DFT results

At the RPBE level, ordered AlAs₀.₅Sb₀.₅ in Ima2, #46 shows a hole effective mass (harmonic mean over directions) of 0.225 m_e.
According to PBEsol, LaYO₃ in P3m1, #156 has a static dielectric constant κ of 21.7. When LaYO3 (Pnma) is measured, the static permittivity is 29 (film, La2O3 and Y2O3 combined 1:1).
According to PBE+U, MgCdV₂O₇ in Ima2, #46 has a net magnetization of 0.00 Bohr magnetons per atom.
According to HSE06@PBE, CdMgZn₂Te₄ in Pmm2, #25 ([010] axis strained by +4.5%, remaining dimensions unchanged) has a calculated energy gap of 1.58 eV.
According to HSE03, Pb₃STe₂ in I4/mmm, #139 (-0.8% isotropic strain within the (001) plane) has a calculated direct gap E_g,dir of 0.531 eV.
At the PBE+U level, Na2Cr9O19 in C2/m shows a unit cell dimension a of 12.19 angstrom, a b-axis lattice constant of 3.824 angstrom, a length of lattice vector c of 15.04 angstrom and a β (conventional cell) of 104.4 °.
At the PET-OMat-S (machine-learned potential) level, Sr₃MgFe₂O₆ in P4/mmm, #123 shows a volume of 14.3 Å³ per atom.
At the PBEsol+D3(BJ) level, KLuS₂ in R-3m, #166 (-1.5% isotropic strain within the (10-10) plane) shows an energy difference ΔE with respect to the unstrained lattice of 3.667 meV atom⁻¹ and a direction-averaged in-plane stress σ_ip (positive for tension) of -1.797 GPa.
According to PBE, AuCuNiSn in Pmn21 (+1% uniaxial strain along [001], other dimensions held) has an average distance from each atom to its closest neighbor of 2.704 angstrom, a distance from gold to the closest atom in its first coordination shell of 2.717 angstrom and a maximum first-shell Au–neighbour separation r_max of 2.996 angstrom.
According to HSE06@PBE, MgZnNBr in R3m, #160 (at 1 GPa) has a calculated energy gap of 2.50 eV.
According to PBEsol, cubic CaRuO3 in Pm-3m has a net magnetization of 0.31 Bohr magnetons per atom.
At the r2SCAN+rVV10 level, TiPbS₂Se₂ in P3m1, #156 (remark: doubtful: it includes the strain energy of another functional's geometry) shows a heat of formation of -0.72 eV atom⁻¹.
At the PBE level, LuHf2TaO8 in I-4 shows an effective mass of electrons of 1.87 m_e.
At the PBE level, cubic SrTiO₃ (remark: without LO-TO splitting) shows a highest phonon wavenumber at q = 0 (without LO–TO splitting) of 511 cm^-1. When it is measured, the highest zone-centre phonon is 546.1 cm⁻¹ (cubic perovskite, single crystal, 300 K, FTIR reflectivity).
At the r²SCAN level, Ag₉In₂Sn in P-3m1, #164 shows a volume of 18.5 Å³ per atom.
At the vdW-DF2 level, rutile HfO2 in P42/mnm shows a calculated direct gap E_g,dir of 3.859 eV. Experiment gives HfO2 (monoclinic, P21/c) a smallest direct gap of 5.61 eV (powder, 300 K, diffuse reflectance).